First-principles data

With PBE+U, we obtain for KMn4Fe3O12 (Im-3) a lattice constant a of 7.476 Å.

With PBE, we obtain for SnSi4Ge5 (I-4m2) (+3% biaxial strain in the (001) plane) a lattice constant a of 4.160 Å, a lattice constant c of 27.97 Å, a density of 4.076 g/cm³, a mean distance to the nearest neighbour of 2.490 Å, a shortest distance from Sn to its first shell of neighbours of 2.639 Å and a longest distance from Sn to its first shell of neighbours of 2.639 Å.

Calculations on Ni3Gd3Sb4 (Fdd2) with PBE+U yield a lattice constant a of 13.49 Å, a lattice constant b of 13.51 Å and a lattice constant c of 9.547 Å.

With PBEsol, we obtain for anti-K2NiF4-type Ca4Sb2O (-1% biaxial strain in the (001) plane) a lattice constant a of 4.603 Å, a lattice constant c of 16.24 Å, a density of 4.054 g/cm³, a mean distance to the nearest neighbour of 2.658 Å, a shortest distance from Sb to its first shell of neighbours of 3.162 Å and a longest distance from Sb to its first shell of neighbours of 3.282 Å. When unstrained Ca4Sb2O (I4/mmm) is measured, a = 4.677 Å.

Calculations on Eu3AsBr3 (I4132) with PBE+U yield a lattice constant a of 12.61 Å.

Calculations on CuZnO2 (P-4m2) (+2% biaxial strain in the (001) plane) with LDA yield a lattice constant a of 3.236 Å, a lattice constant c of 8.465 Å, a density of 6.030 g/cm³, a mean distance to the nearest neighbour of 1.927 Å, a shortest distance from O to its first shell of neighbours of 1.902 Å and a longest distance from O to its first shell of neighbours of 1.956 Å.

Calculations on mitrofanovite Pt3Te4 (R-3m) with rev-vdW-DF2 yield a lattice constant a of 4.023 Å, a lattice constant c of 35.80 Å, a density of 10.88 g/cm³ and a mean distance to the nearest neighbour of 2.663 Å. Experimentally, it has a = 3.99, c = 35.4 Å (trigonal layered mitrofanovite, single crystal, hexagonal setting, synchrotron X-ray diffraction).

Calculations on CoPd (Pmmn) (+0.75% biaxial strain in the (010) plane) with PBEsol yield a lattice constant a of 2.656 Å, a lattice constant b of 3.506 Å, a lattice constant c of 5.466 Å, a density of 10.79 g/cm³, a mean distance to the nearest neighbour of 2.495 Å and a shortest distance from Co to its first shell of neighbours of 2.475 Å.

Calculations on SnHfS4 (P-3m1) (+0.8% uniaxial strain along [11-20]) with r2SCAN+D3(BJ) yield a lattice constant a of 3.641 Å, a lattice constant c of 11.79 Å, a density of 5.195 g/cm³, a mean distance to the nearest neighbour of 2.547 Å, a shortest distance from S to its first shell of neighbours of 2.536 Å and a longest distance from S to its first shell of neighbours of 2.570 Å.

With PBEsol, we obtain for WMoN2 (P3m1) (-1.5% biaxial strain in the (0001) plane) a lattice constant a of 2.862 Å, a lattice constant c of 6.387 Å, a density of 11.28 g/cm³, a mean distance to the nearest neighbour of 1.986 Å, a shortest distance from N to its first shell of neighbours of 1.981 Å and a longest distance from N to its first shell of neighbours of 2.055 Å.

Calculations on SnMgO2 (P21/m) (+0.5% uniaxial strain along [010]) with PBEsol yield a lattice constant a of 4.977 Å, a lattice constant b of 3.526 Å, a lattice constant c of 7.457 Å, a density of 4.563 g/cm³, a mean distance to the nearest neighbour of 2.035 Å and a shortest distance from Mg to its first shell of neighbours of 1.994 Å.

Calculations on AlBiFe2O6 (R3) (+1.5% uniaxial strain along [0001]) with PBEsol yield a lattice constant a of 5.178 Å, a lattice constant c of 14.06 Å, a density of 6.767 g/cm³, a mean distance to the nearest neighbour of 1.965 Å, a shortest distance from O to its first shell of neighbours of 1.912 Å and a longest distance from O to its first shell of neighbours of 2.118 Å.

Calculations on SnGe3Se4 (Pm) (-2% uniaxial strain along [100]) with rev-vdW-DF2 yield a lattice constant a of 4.348 Å, a lattice constant b of 3.990 Å, a lattice constant c of 11.23 Å, a density of 5.562 g/cm³, a mean distance to the nearest neighbour of 2.614 Å and a shortest distance from Sn to its first shell of neighbours of 2.798 Å.

With PBE, we obtain for tin antimonide (P4/mmm) (-0.75% uniaxial strain along [110]) a lattice constant a of 3.085 Å, a lattice constant c of 6.230 Å, a density of 6.734 g/cm³, a mean distance to the nearest neighbour of 3.085 Å, a shortest distance from Sb to its first shell of neighbours of 3.085 Å and a longest distance from Sb to its first shell of neighbours of 3.115 Å. Experiment gives unstrained SnSb (phase not stated) a density of 6.94 g/cm³.

Calculations on zirconium disulfide (P21/c) (-0.75% uniaxial strain along [001]) with PBEsol yield a lattice constant a of 6.040 Å, a lattice constant b of 6.366 Å, a lattice constant c of 6.252 Å, a density of 4.348 g/cm³, a mean distance to the nearest neighbour of 2.524 Å and a shortest distance from Zr to its first shell of neighbours of 2.484 Å. As measured, unstrained ZrS2 (phase not stated) has a density of 3.87 g/cm³ (hexagonal).

With PBEsol, we obtain for ε-FeSi-type nickel monosilicide a lattice constant a of 4.469 Å, a density of 6.457 g/cm³, a mean distance to the nearest neighbour of 2.342 Å and a shortest distance from Ni to another atom of 2.342 Å. Experiment gives NiSi (Pnma) a density of 5.93 g/cm³.

Calculations on GeIn3SbSe7 (P3m1) (-2.25% biaxial strain in the (0001) plane) with rVV10 yield a lattice constant a of 3.985 Å, a lattice constant c of 22.58 Å, a density of 5.839 g/cm³, a mean distance to the nearest neighbour of 2.770 Å, a shortest distance from Ge to its first shell of neighbours of 2.832 Å and a longest distance from Ge to its first shell of neighbours of 2.850 Å.

Calculations on Fe5Co4Pt2Ni3 (P4mm) with PBE yield a lattice constant a of 2.885 Å, a lattice constant c of 20.28 Å, a density of 10.64 g/cm³, a mean distance to the nearest neighbour of 2.462 Å, a shortest distance from Pt to its first shell of neighbours of 2.635 Å and a longest distance from Pt to its first shell of neighbours of 3.014 Å.

Calculations on Ga2AlAs3 (Imm2) with PBEsol yield a lattice constant a of 4.009 Å, a lattice constant b of 12.03 Å, a lattice constant c of 5.667 Å, a density of 4.756 g/cm³ and a mean distance to the nearest neighbour of 2.452 Å.

Calculations on AlB2As3 (P-3m1) (at 4.5 GPa) with PBE+D3(BJ) (remark: doubtful: the k-mesh, or the interpolation on it, may be too coarse) yield a lattice constant a of 3.338 Å, a lattice constant c of 18.65 Å, a density of 5.044 g/cm³, a mean distance to the nearest neighbour of 2.062 Å, a shortest distance from Al to its first shell of neighbours of 2.095 Å and a longest distance from Al to its first shell of neighbours of 2.095 Å.

With rev-vdW-DF2, we obtain for lithium gallate (P4mm) a lattice constant a of 3.792 Å, a lattice constant c of 3.777 Å, a density of 3.322 g/cm³ and a mean distance to the nearest neighbour of 1.897 Å. Experiment gives LiGaO2 (orthorhombic, Pna21) a density of 4.17 g/cm³ (single crystal).

With PBE, we obtain for Al2NiPt (Pmn21) (+0.5% biaxial strain in the (100) plane) a lattice constant a of 4.124 Å, a lattice constant b of 5.244 Å, a lattice constant c of 5.231 Å, a density of 9.034 g/cm³, a mean distance to the nearest neighbour of 2.511 Å and a shortest distance from Pt to its first shell of neighbours of 2.546 Å.

Calculations on strontium subnitride (R-3m) (+0.5% uniaxial strain along [0001]) with PBEsol yield a lattice constant a of 3.797 Å, a lattice constant c of 20.77 Å, a density of 3.635 g/cm³, a mean distance to the nearest neighbour of 2.583 Å, a shortest distance from N to its first shell of neighbours of 2.583 Å and a longest distance from N to its first shell of neighbours of 2.583 Å. Measurements on unstrained Sr2N (R-3m) find a = 3.85 Å and a density of 3.547 g/cm³ (X-ray).

Calculations on beta-Sn (I41/amd) (-0.5% biaxial strain in the (110) plane) with PBEsol yield a lattice constant a of 5.822 Å, a lattice constant c of 3.151 Å, a density of 7.382 g/cm³, a mean distance to the nearest neighbour of 3.016 Å, a shortest distance from Sn to its first shell of neighbours of 3.016 Å and a longest distance from Sn to its first shell of neighbours of 3.151 Å. In the lab, unstrained Sn (beta-Sn, tetragonal, I41/amd) shows a = 5.83, c = 3.182 Å (powder, XRD). In the lab, unstrained Sn (white tin (β, body-centred tetragonal), I41/amd) shows a density of 7.3 g/cm³.

Calculations on W2Hf2CaS6 (P4/mmm) with PBEsol yield a lattice constant a of 4.789 Å, a lattice constant c of 9.104 Å, a density of 7.611 g/cm³, a mean distance to the nearest neighbour of 2.500 Å, a shortest distance from Ca to its first shell of neighbours of 3.211 Å and a longest distance from Ca to its first shell of neighbours of 3.386 Å.

Calculations on a sheet of WHfTe4 with PBE yield a lattice constant a of 3.698 Å, a lattice constant b of 6.425 Å, a mean distance to the nearest neighbour of 2.791 Å, a height between the outermost atoms of 3.874 Å, a shortest distance from W to its first shell of neighbours of 2.771 Å and a longest distance from W to its first shell of neighbours of 2.793 Å.

With PBE, we obtain for CuInO (Cmme) a lattice constant a of 6.013 Å, a lattice constant b of 8.351 Å, a lattice constant c of 4.460 Å, a density of 5.765 g/cm³ and a mean distance to the nearest neighbour of 2.027 Å.

Calculations on Al10MoNb (R-3) with PBEsol yield a lattice constant a of 4.963 Å, a lattice constant c of 26.32 Å, a density of 4.070 g/cm³, a mean distance to the nearest neighbour of 2.711 Å, a shortest distance from Al to its first shell of neighbours of 2.702 Å and a longest distance from Al to its first shell of neighbours of 2.948 Å.

Calculations on LiLaPbP2 (Pmmm) with PBE yield a lattice constant a of 4.085 Å, a lattice constant b of 4.176 Å, a lattice constant c of 6.509 Å, a density of 6.206 g/cm³, a mean distance to the nearest neighbour of 2.709 Å and a shortest distance from Pb to its first shell of neighbours of 2.921 Å.

With PBEsol, we obtain for tetrataenite (FeNi) (-2% biaxial strain in the (001) plane) a lattice constant a of 2.423 Å, a lattice constant c of 3.594 Å, a density of 9.011 g/cm³, a mean distance to the nearest neighbour of 2.423 Å, a shortest distance from Fe to its first shell of neighbours of 2.423 Å and a longest distance from Fe to its first shell of neighbours of 2.483 Å. As measured, unstrained FeNi (P4/mmm) has a = 2.533, c = 3.582 Å (diffraction). As measured, unstrained FeNi (tetrataenite, P4/mmm) has a density of 8.275 g/cm³ (calculated from cell).

With PBEsol, we obtain for B2 ScRu (Pm-3m) (at 4 GPa) a lattice constant a of 3.144 Å, a density of 7.803 g/cm³, a mean distance to the nearest neighbour of 2.723 Å, a shortest distance from Ru to its first shell of neighbours of 2.723 Å, a longest distance from Ru to its first shell of neighbours of 2.723 Å and a change in volume of -2.394 %. When ScRu (B2, Pm-3m) at ambient pressure is measured, the density is 7.4 g/cm³. When ScRu (Pm-3m) at ambient pressure is measured, a = 3.203 Å (experimental lattice constant quoted from earlier work).

Calculations on MnMgRbF6 (Imma) with PBE+U yield a lattice constant a of 7.209 Å, a lattice constant b of 7.723 Å and a lattice constant c of 10.18 Å.